Computed values

According to PET-OMAD-S (machine-learned potential), ordered In0.2Ga0.8N [R3m] has a polycrystalline shear modulus in the Voigt-Reuss-Hill approximation of 84.66 GPa, a VRH Young's modulus of 216.9 GPa, a C11 of 295.6 GPa, a C12 of 104.6 GPa, a C13 of 85.46 GPa and a C33 of 347.2 GPa.
According to MACE-MPA-0 (machine-learned potential), ordered Ge0.1Si0.9 [I-4] has a bulk modulus B of 84 GPa.
According to GGA-PBEsol, KCo2In9 [P6/mmm] (biaxial ε∥ = -3%, (10-10) plane) has a N(E) within ~0.4 eV of EF of 0.295 states/eV per atom, a total energy per atom referenced to zero strain of 15.75 meV per atom and a half-trace of the in-plane stress tensor (compression negative) of -3.698 GPa.
At the MACE-MPA-0 (machine-learned potential) level, Zr4MoN5 [R-3m] shows a C44 of 129.0 GPa, a ν (Hill average) of 0.315, an isotropic aggregate VP of 7.096 km s⁻¹, a transverse elastic wave velocity in the polycrystal of 3.687 km s⁻¹ and a ΘD (elastic) of 537.8 K.
At the PET-OMAD-S (machine-learned potential) level, Zn3SSeTe [Imm2] shows a bulk modulus B of 60 GPa.
At the GGA-PBEsol level, a sheet of BiSbS3 shows an E_vac − E_VBM of 5.89 eV.
At the SevenNet-l3i5 (machine-learned potential) level, CsCl-type thallous iodide shows a ΔHf of -0.74 eV atom⁻¹. When TlI (Cmcm) is measured, the formation enthalpy is -123.8 kJ/mol (298 K).
At the GGA-PBEsol level, Ge3Si2C3 [Pm] shows a N(E) within ~0.2 eV of EF of 0.072 states/eV per atom.
According to GGA-PBE, Na6AsPSe8 [P-4] (+1.5% equibiaxial strain in (001), other strain components zero) has a total energy per atom referenced to zero strain of 1.113 meV per atom and a half-trace of the in-plane stress tensor (compression negative) of 0.644 GPa.
At the LDA level, GaB5N4P2 [Amm2] shows a N(E) within ~0.4 eV of EF of 0.155 states/eV per atom.
At the SevenNet-0 (machine-learned potential) level, GaAlO3 [R3m] shows a mean atomic volume of 9.9 Å^3/atom.
At the GGA-PBE level, hexagonal diamond elemental silicon [P63/mmc] shows a theoretical density of 2.275 g/cm3, an average nearest-neighbor distance ⟨dNN⟩ of 2.366 Å, a cell length a of 3.856 Å, a c lattice constant of 6.370 Å and a minimum pair distance r_min around Si sites of 2.366 Å. As measured, it has a = 3.8, c = 6.28 Å (Si(IV), hexagonal hP4, 293 K, metastable phase). As measured, Si (phase not stated) has a density of 2.33 g/cm³ (p+ diffused layer).
According to optB88-vdW, Hf5C2N3 [R-3m] (-2.4% biaxial strain in the (0001) plane) has a N(E) within ~0.2 eV of EF of 0.235 states/eV per atom.
According to PBE+D3(BJ), LuAg [Pm-3m] has a mean atomic volume of 21.7 Å^3/atom.
At the SevenNet-l3i5 (machine-learned potential) level, ZrSnSe4 [P-4m2] shows a C11 of 59.83 GPa, a C12 of 76.21 GPa, a C13 of 45.19 GPa, a C33 of 72.46 GPa and a C44 of -14.15 GPa.
According to GGA-PBE, Ga4PAs3 [P3m1] has a calculated direct band gap of 0.423 eV. Experimentally, Ga4PAs3 (alloy, F-43m) has a band gap of 1.72 eV (film, photoluminescence).
According to MACE-MPA-0 (machine-learned potential), NaLiTa2O6 [R3] has a C44 of 65.39 GPa, a ν (Hill average) of 0.222, an isotropic aggregate VP of 5.348 km s⁻¹, a transverse elastic wave velocity in the polycrystal of 3.198 km s⁻¹ and a ΘD (elastic) of 463.9 K.
According to B3LYP, ordered CdS0.75Se0.25 [P3m1] has a calculated direct band gap of 1.988 eV.
According to MACE-MPA-0 (machine-learned potential), Ag2SiTeO6 [R3] has a C11 of 215.6 GPa, a C12 of 95.40 GPa, a C13 of 52.45 GPa, a C33 of 127.5 GPa and a C44 of -0.94 GPa.
At the PBE+U level, SrMn2P2O10 [Fddd] shows a net magnetization of 0.40 μB/atom.
At the GGA-PBE level, PbLaScO4 [I4mm] shows a mean atomic volume of 15.1 Å^3/atom.
At the GGA-PBE level, LiPt2Sn [P63/mmc] (biaxial ε∥ = -0.75%, (0001) plane) (remark: doubtful) shows a N(E) within ~0.2 eV of EF of 0.392 states/eV per atom.
At the PET-OMat-S (machine-learned potential) level, GdFeInO4 [I4mm] shows a lowest Γ-point phonon frequency excluding acoustic modes (imaginary reported as negative) of -46.29 cm-1.
At the GGA-PBEsol level, Mn4P [Pm-3m] (remark: not the ground state) shows a net magnetization of 2.53 μB/atom.
According to PET-OMAD-S (machine-learned potential), scheelite-type yttrium orthoarsenate (remark: without LO-TO splitting) has a highest phonon wavenumber at q = 0 (without LO–TO splitting) of 787 cm-1. Experiment gives YAsO4 (I41/amd) a highest zone-centre phonon of 888 cm⁻¹ (powder, Raman).
At the MACE-MPA-0 (machine-learned potential) level, 9R-barium metagermanate shows a bulk modulus B of 102 GPa.
According to MACE-MPA-0 (machine-learned potential), La2Ru6InSi3 [Pmm2] (+1.5% uniaxial strain along [001]) (remark: doubtful: it relaxed to a cell whose proportions differ from the given one's by over 8%) has a mean atomic volume of 18.4 Å^3/atom.
At the PET-MAD-S 1.6 (machine-learned potential) level, zinc blende gallium mononitride (biaxial ε∥ = +1%, (001) plane) shows a total energy per atom referenced to zero strain of 1.908 meV per atom and a half-trace of the in-plane stress tensor (compression negative) of 2.596 GPa.
According to GGA-PBEsol, cerium(IV) oxide [I41/amd] has a mean atomic volume of 17.9 Å^3/atom. When CeO2 (Fm-3m) is measured, the volume is 13.20 Å³/atom (diffraction).
According to LDA, carbon [R-3m] (+2% equibiaxial strain in (0001), other strain components zero) has a lowest Γ-point phonon frequency excluding acoustic modes (imaginary reported as negative) of 16.62 cm-1.
According to r²SCAN, GeBi2Te4 [R3m] (remark: doubtful: it includes the strain energy of another functional's geometry) has a ΔHf of -0.18 eV atom⁻¹. In experiments on GeBi2Te4 (R-3m), the formation enthalpy is -0.2218 eV/atom (powder, 298 K, EMF of concentration cells).
At the GGA-PBE level, niobium monophosphide [I41md] shows a bulk modulus B of 189 GPa. Experiment gives it a bulk modulus of 207 GPa (synchrotron XRD in a diamond anvil cell).